| Crystal | Symmetry | Case | Functional | Remark | Enthalpy of formation [eV atom⁻¹] | experiment |
|---|---|---|---|---|---|---|
| Ni2AsBr | P-4m2 | - | PBEsol | - | 0.00 | - |
| Li2NbBiSe6 | R-3, rhombohedral | - | AM05 | - | -0.54 | - |
| HfZr2MoO8 | P-4m2, tetragonal | - | PBE | - | -2.94 | - |
| BaSrHf2O6 | Cmmm, orthorhombic | - | r2SCAN | - | -3.63 | - |
| InGaS2 | P4/mmm, tetragonal | - | PBE | - | -0.37 | - |
| Ti3Nb2N5 | R-3m, rhombohedral | - | rev-vdW-DF2 | doubtful: it includes the strain energy of another functional's geometry | -1.70 | - |
| SnSi3O8 | C2 | - | SevenNet-0+D3(BJ) (machine-learned potential) | - | -2.48 | - |
| MoCr2Pb6 | C222 | - | PBE | not the ground state; doubtful | 0.62 | - |
| Sn2GeC | Pmm2, orthorhombic | - | SCAN | - | 0.66 | - |
| MgPt | P2_13, cubic | - | PET-OMat-S (machine-learned potential) | - | -0.71 | formation enthalpy = -157 kJ/mol, or -0.816 eV per atom (give or take 0.022, at 298 K, by solution calorimetry) |
| FeMnB2 | Amm2, orthorhombic | - | SevenNet-0 (machine-learned potential) | - | -0.42 | - |
| CuZnGaSb2 | Pmmm, orthorhombic | - | PBE | - | 0.19 | - |
| BNbC2 | P3m1 | - | PBE | - | 0.56 | - |
| Pt3NiGe2Si2 | Pm, monoclinic | - | PBEsol | - | -0.58 | - |
| Sn4SSeTe2 | C2/m | - | PBE | - | -0.34 | - |
| GeHfO3 | Pm-3m, cubic | - | r2SCAN | - | -2.22 | - |
| WSnS4 | P-3m1, trigonal | - | PET-OMAD-S (machine-learned potential) | doubtful: it includes the strain energy of another functional's geometry | -0.43 | - |
| HgZnSSe | P3m1, trigonal | - | WC | - | -0.44 | - |
| Ag3SBr | R3 | - | r2SCAN | - | -0.28 | - |
| TmEu2Sn5 | Cmcm, orthorhombic | - | PBE+U | - | -0.56 | - |
| Ba2Mn2OSe2F2 | I4/mmm, tetragonal | ferromagnetic | PBE | - | -2.28 | - |
| alpha-GeSe | Pnma | - | r2SCAN | doubtful: it includes the strain energy of another functional's geometry | -0.18 | formation enthalpy = -50.3 kJ/mol, or -0.26066 eV/atom (298.15 K) |
| ZrGeO4 | P-4m2, tetragonal | - | PBE | doubtful | -2.28 | - |
| YScAlN3 | P3m1, trigonal | - | r2SCAN | doubtful: it includes the strain energy of another functional's geometry | -1.68 | - |
| LuTaO4 | P2_1/c, monoclinic | - | PBE | - | -3.21 | - |
| BiGaO3 | R-3, rhombohedral | - | revPBE | doubtful: it relaxed to a cell whose proportions differ from the given one's by over 8% | -1.36 | - |
| CdZn2P2 | P-42m | - | PBE+D3(BJ) | doubtful: it includes the strain energy of another functional's geometry | 0.11 | - |
| AgSi3 | P63/mmc | - | PBEsol | - | 0.46 | - |
| TeMoO6 | P4/mmm, tetragonal | - | PBE | - | -0.97 | - |
| Sn2Ge3SiN8 | Cm, monoclinic | - | PBE | doubtful: it includes the strain energy of another functional's geometry | 0.05 | - |
| Hf2TaNbN4 | Pmm2 | - | r2SCAN+rVV10 | - | -1.68 | - |
| Li2CdSrH6 | P4/mmm, tetragonal | - | PET-OMat-S (machine-learned potential) | - | -0.11 | - |